We ran GGA-PBEsol on TiO₂ [P3₁21] and found that its average volume per atom is 20 Å^3/atom. In the lab, TiO2 (P42/mnm) shows a volume of 10.38 Å³/atom (diffraction).